First-principles data

At the PBE+D3(BJ) level, orthorhombic As (arsenic) (space group Cmce, no. 64) shows a bulk modulus B of 37 GPa. Measurements on As (R-3m) find a bulk modulus of 41.2 GPa (single crystal, single-crystal X-ray diffraction in helium at room temperature).
At the MACE-MPA-0 (machine-learned potential) level, monoclinic Nb3NiSi4 (space group Pm, no. 6) shows a bulk modulus B of 196 GPa.
According to LDA, rocksalt scandium monoselenide has a bulk modulus B of 99 GPa.
According to PET-OMat-S (machine-learned potential), rhombohedral MnFe3 (space group R-3m, no. 166) has a bulk modulus B of 170 GPa.
According to PET-OMat-S (machine-learned potential), tetragonal PdNiSi2 (space group P4mm, no. 99) has a bulk modulus B of 160 GPa.
According to PET-OMat-S (machine-learned potential), orthorhombic MnCoNi2 (space group Pmm2, no. 25) has a bulk modulus B of 153 GPa.
At the PET-OMat-S (machine-learned potential) level, tetragonal La2FeO4 (space group I4/mmm, no. 139) shows a bulk modulus B of 117 GPa.
According to PBE+D3(BJ), tetragonal GaAl2PAs2 (space group I-4m2, no. 119) has a bulk modulus B of 77 GPa.
According to GFN1-xTB (tight binding), trigonal Sn6O (space group P-31m, no. 162) has a bulk modulus B of 186 GPa.
According to RPBE, cubic Li2AgSn (space group Fm-3m, no. 225) has a bulk modulus B of 38 GPa.
At the r²SCAN level, B2 HfPd shows a bulk modulus B of 165 GPa.
According to MACE-MPA-0 (machine-learned potential), orthorhombic TaNbMo2P4 (space group Pmm2, no. 25) has a bulk modulus B of 220 GPa.
According to GGA-PBEsol, In2AlN3 (space group I-4m2) has a bulk modulus B of 155 GPa.
According to MACE-MPA-0 (machine-learned potential), orthorhombic BeCd2O3 (space group Imm2, no. 44) has a bulk modulus B of 119 GPa.
According to SevenNet-0 (machine-learned potential), Co3Pd (space group P-6m2) has a bulk modulus B of 175 GPa.
At the MACE-MPA-0 (machine-learned potential) level, rhombohedral Mg2SnGeO6 (space group R3, no. 146) shows a bulk modulus B of 150 GPa.
According to SevenNet-l3i5 (machine-learned potential), La2BiAlO6 (space group R-3) has a bulk modulus B of 111 GPa.
According to MACE-MPA-0 (machine-learned potential), Mg2InGa3O8 (space group R-3m) has a bulk modulus B of 153 GPa.
At the MACE-MPA-0 (machine-learned potential) level, CuPt-type In0.5Ga0.5As shows a bulk modulus B of 53 GPa.
According to PET-OMat-S (machine-learned potential), Co4NiSi10 (space group R-3m) has a bulk modulus B of 168 GPa.
At the PET-OMAD-S (machine-learned potential) level, monoclinic LuScN2 (space group C2/m, no. 12) shows a bulk modulus B of 185 GPa.
At the r²SCAN level, cubic perovskite cesium cadmium fluoride (space group Pm-3m, no. 221) shows a bulk modulus B of 66 GPa. In the lab, CsCdF3 (Pm-3m) shows a bulk modulus of 63.31 GPa (cubic perovskite, 298 K, adiabatic, from single-crystal elastic constants, ultrasonic pulse).
At the GGA-PBE level, tetragonal ordered KCl0.8I0.2 (space group P4/mmm, no. 123) shows a bulk modulus B of 13 GPa.
According to MACE-MPA-0+D3(BJ) (machine-learned potential), cubic K8SeO3 (space group Pm-3m, no. 221) has a bulk modulus B of 27 GPa.